{"compound": "SiSe", "space_group": "Cmc21", "method": "r²SCANh", "electronic dielectric constant": 6.47, "frequency of the lowest Γ-point optical mode [cm-1]": 56, "frequency of the highest optical mode at the Γ point (LO–TO splitting included) [cm-1]": 530}
{"compound": "SmSbS", "space_group": "P4/nmm", "method": "r²SCAN, with independent particles", "k (film, λ = 365 nm)": 1.49, "index of refraction of the film at 365 nm": 2.79}
{"compound": "SnHgAg2TeSe3", "space_group": "P1", "method": "r²SCANh", "cell volume per atom [Å³ per atom]": 29.5}
{"compound": "stronadelphite (Sr5P3O12F)", "method": "r²SCAN", "magnetic moment per atom [μB per atom]": 0.00}
{"compound": "Sc4LiSe5S", "space_group": "C2/m", "method": "r²SCAN", "shear modulus μ [GPa]": 44, "modulus of elasticity in tension [GPa]": 107}
{"compound": "V2CuO6", "space_group": "P-1", "method": "Meep, on r²SCAN+U with the gap of HSE06", "wire grid polarizer contrast ratio at 365 nm [dB]": 0.3, "transmittance of the wire-grid polariser at a wavelength of 365 nm [%]": 96}
{"compound": "Be5Te3Se2", "space_group": "C2", "system": "temperature: 300, mass of: Se, mass: 32.1", "method": "Boltzmann equation in r²SCAN, with Se's mass set to 32.1", "relative coherence contribution to the lattice thermal conductivity at 300 K (BTE, r2SCAN, one element's mass changed) [%]": 0.33, "Γ_4ph/Γ_total of heat-carrying phonons at 300 K (r2SCAN, BTE, mass of one element changed) [%]": 3.7, "phonon MFP at 50% κL accumulation at 300 K from the r2SCAN BTE with the atomic mass of one element modified [nm]": 331.2, "lattice thermal conductivity along the a axis at 300 K from the Boltzmann transport equation in r2SCAN with the atomic mass of one element changed [W m⁻¹ K⁻¹]": 28.13, "b-axis lattice thermal conductivity at 300 K (BTE, r2SCAN) with the atomic mass of one element changed [W m⁻¹ K⁻¹]": 27.72, "κph ∥ c (300 K, phonon BTE, DFT-r2SCAN, modified mass for one element) [W m⁻¹ K⁻¹]": 29.04}
{"compound": "Cr2ThSi2C", "space_group": "P4/mmm", "method": "r²SCAN", "cell volume per atom [Å³ per atom]": 14.5}
{"compound": "Co4Mn3Ge", "space_group": "Im-3m", "method": "r²SCAN", "highest magnetic moment on any atom [μB]": 3.10, "saturation magnetic polarisation Js [T]": 1.65, "magnitude of the spin polarisation of the Fermi-level density of states [%]": 93, "E(lowest non-FM order) − E(FM) [meV per magnetic atom]": 80}
{"compound": "Al2CS", "space_group": "P-3m1", "method": "r²SCAN", "calculated minimum vertical gap between the valence and conduction bands [eV]": 3.57}
{"compound": "FeB4", "space_group": "Pnnm", "method": "r²SCAN", "cell volume per atom [Å³ per atom]": 7.1, "experimental value": "volume 7.28 Å³/atom (diffraction)"}
{"compound": "wurtzite GaP", "space_group": "P63mc", "method": "HSE06", "magnetic moment per atom [μB per atom]": 0.00}
{"compound": "D1a Ni4W", "method": "r²SCAN", "shear modulus μ [GPa]": 105, "modulus of elasticity in tension [GPa]": 279, "experimental value": "Ni4W (alloy, Fm-3m): Young's modulus 253 GPa (film, nanoindentation)"}
{"compound": "GaPd2Sm", "space_group": "Pnma", "method": "r²SCAN", "formation energy [eV/atom]": -0.92}
{"compound": "3R-AlAgO2", "method": "r²SCAN", "formation energy [eV/atom]": -2.19}
{"compound": "CrIn3O6", "space_group": "R-3", "method": "r²SCAN", "remark": "without scattering by spins", "κL along a at 300 K (BTE, r2SCAN) [W m⁻¹ K⁻¹]": 14.39, "κ_lat,b (300 K, BTE, r2SCAN) [W m⁻¹ K⁻¹]": 14.39, "κL along c at 300 K (r2SCAN-BTE) [W m⁻¹ K⁻¹]": 12.15, "lattice contribution to the thermal conductivity at 300 K (directional average, single isotope per element, r2SCAN + BTE) [W m⁻¹ K⁻¹]": 13.65, "lattice thermal conductivity along the most conductive direction at 300 K (BTE, r2SCAN) [W m⁻¹ K⁻¹]": 14.39}